Simulation summary

Al₂BP₃ (P3m1) ([0001] axis strained by +3%, remaining dimensions unchanged) was studied in DFT (r2SCAN), where its nearest-neighbor distance averaged over all atoms equals 2.194 Å, its shortest bond length from B to its first coordination sphere equals 2.005 Å and its maximum distance from B to its first-shell neighbors equals 2.207 Å.

Within rev-vdW-DF2, Pd₂PtTe₃Se₃ (R3) is found to have a formation energy per atom of -0.29 eV/atom.

Pt2Se3Te (P3m1) was studied in rev-vdW-DF2, where its mean atomic volume equals 22.3 Å³/atom.

NaIn₂GaBr₄ (P2/m) was studied in OFR2, where its mean atomic volume equals 30.6 Å³/atom.

Eu₂O₂Se (P3̄m1) (uniaxial strain ∥ [112̄0]: -2%) was studied in DFT-PBEsol, where its average transverse strain equals 0.697 %.

InSnSb (P3m1) was studied in hybrid DFT (HSE06) (remark: without LO-TO splitting), where its top zone-centre optical mode equals 129 cm^-1.

Within TASK, Mn₂CoAl (F4̄3m) (shear strain of +4.5% between the [110] and [001] directions) (remark: doubtful: the run may have ended in a false, metastable or unconverged electronic or spin state) is found to have a largest on-site spin moment of 3.793 μB.

AlGeTe₃ (P3̄1m) was studied in DFT (LDA), where its formation energy per atom equals -0.22 eV/atom.

Zr3In2Ga (P4/mmm) was studied in DFT-PBEsol, where its single-crystal elastic constant C33 equals 159.8 GPa, its single-crystal elastic constant C44 equals 86.81 GPa, its Drude plasma energy ħω_p averaged over directions equals 4.711 eV, its ω_p (basal plane) equals 5.381 eV, its intraband plasma frequency ω_p (E ∥ c) equals 2.943 eV and its (ρλ)_avg over directions equals 12.04 10⁻¹⁶ Ω m².

Within DFT (LDA), Zn₂SCl₂ (P3̄m1) (remark: without LO-TO splitting) is found to have a top zone-centre optical mode of 296 cm^-1.

When Ti (P63/mmc) is measured, the plasma energy is 2.52 eV (Drude fit by eye to infrared optical constants). hexagonal close-packed titanium was studied in DFT-PBEsol, where its density of states within about 0.2 eV of the Fermi energy equals 1.128 states/eV per atom, its mean Fermi speed equals 2.705 10⁵ m/s, its Drude plasma energy ħω_p averaged over directions equals 3.951 eV, its ω_p (basal plane) equals 3.916 eV, its intraband plasma frequency ω_p (E ∥ c) equals 4.020 eV and its (ρλ)_avg over directions equals 11.28 10⁻¹⁶ Ω m².

Ba₄BiAsO₈ (Cmmm) (uniaxial strain ∥ [100]: -0.75%) was studied in DFT (r2SCAN) (remark: without LO-TO splitting), where its top zone-centre optical mode equals 674 cm^-1.

Po₃Se₄S₂ (P1) was studied in r2SCAN+D3(BJ), where its mean atomic volume equals 28.6 Å³/atom.

ordered Sc₀.₈Al₀.₂N (Immm) was studied in HISS, where its calculated direct band gap equals 2.404 eV.

Within hybrid DFT (HSE06), B5PAsSb3 (R3m) (+1.5% biaxial strain in the (10-10) plane, other dimensions held) (remark: without LO-TO splitting) is found to have a top zone-centre optical mode of 742 cm^-1.

Within hybrid DFT (HSE06), AuGeAs2 (C2/m) (at 5 GPa) (remark: without LO-TO splitting) is found to have a top zone-centre optical mode of 264 cm^-1.